Simulation summary

DFT-HSE06 gives Cu3AuTiS4 (space group P-43m) a volume of 18.8 Å³/atom.
DFT-r2SCAN predicts that Rh3Se8 (space group R-3) has a volume of 19.8 Å³/atom. As measured, Rh3Se8 (R-3) has a volume of 19.29 Å³/atom (diffraction).
DFT-r2SCAN gives Zr3Re5Co (space group R-3) a volume of 16.8 Å³/atom.
r²SCAN+U gives Mg15Ni16CrO32 (space group I4/mmm) a volume of 9.2 Å³/atom.
r²SCAN+rVV10 predicts that La2SnS5 (space group Pbam) has a volume of 22.5 Å³/atom.
r²SCAN+rVV10 gives Cs10LiBiCu4Nb4Te20 (space group C2) a volume of 37.9 Å³/atom.
DFT-r2SCAN gives Zr36Cd15In3N19 (space group P3m1) a volume of 17.4 Å³/atom.
HSE06+D3 predicts that arsenic trisulfide (As2S3) (space group P2_1/c) has a volume of 21.8 Å³/atom. Measurements on it find a volume of 23.38 Å³/atom (diffraction).
DFT-r2SCAN gives ReAsS (space group Pmn2_1) a volume of 16.4 Å³/atom.
DFT-PBEsol gives Sc5Ta6N12 (space group R-3m) a volume of 10.5 Å³/atom.
r²SCANh predicts that Ca15Zn4BeO20 (space group P1) has a volume of 13.0 Å³/atom.
r²SCAN+U predicts that Al3TaMo4O20 (space group P-1) has a volume of 14.1 Å³/atom.
r²SCAN+rVV10 predicts that Ga7Se10 (space group C2) has a volume of 26.2 Å³/atom.
DFT-r2SCAN predicts that Bi2TeO6 (space group P42/mnm) has a volume of 14.8 Å³/atom.
DFT-r2SCAN gives A15 trivanadium silicide (space group Pm-3n) a volume of 12.8 Å³/atom. Experiment gives it a volume of 13.30 Å³/atom (diffraction).
r²SCAN+U gives Al3MoO6 (space group R3) a volume of 9.4 Å³/atom.
DFT-r2SCAN predicts that WIr8Tl (space group I4/mmm) has a volume of 16.2 Å³/atom.
DFT-HSE06 gives copper metavanadate (CuV2O6) (space group P-1) a volume of 13.1 Å³/atom.
DFT-r2SCAN gives Bi2CuO6 (space group I4/m) a volume of 16.1 Å³/atom.
DFT-HSE06 gives CaCdO2 (space group Pnma) a volume of 13.7 Å³/atom.
DFT-r2SCAN gives PdZn (space group Pnma) a volume of 14.2 Å³/atom. In the lab, PdZn (P4/mmm) shows a volume of 14.06 Å³/atom (diffraction).
DFT-r2SCAN gives TaNb11Si11B (space group P1) a volume of 15.0 Å³/atom.
DFT-HSE06 predicts that CuHgBeInTe4 (space group I-4) has a volume of 29.2 Å³/atom.
DFT-r2SCAN predicts that Li2Hf3Te7 (space group R3) has a volume of 29.9 Å³/atom.
DFT-r2SCAN gives calcium oxide (CaO) a volume of 13.8 Å³/atom. In the lab, it shows a volume of 13.97 Å³/atom (293 K, diffraction).
DFT-r2SCAN gives Ca3MgSnTe5 (space group R3m) a volume of 31.3 Å³/atom.
HSE06+D3 gives Cs12As4Se11 (space group P1) a volume of 39.1 Å³/atom.
DFT-r2SCAN gives Cs2Ba4CuZn4Ge4Si25 (space group I-4) a volume of 21.7 Å³/atom.
DFT-r2SCAN predicts that Sc2Ti2O7 (space group C2/m) has a volume of 13.1 Å³/atom.
DFT-r2SCAN gives Sr4Ce4O11(O2) (space group Pm) a volume of 15.5 Å³/atom.
r²SCAN+rVV10 predicts that Fr2SrF4 (space group Pbam) has a volume of 24.3 Å³/atom.
r²SCAN+rVV10 gives BiB3S6 (space group Pa-3) a volume of 17.4 Å³/atom.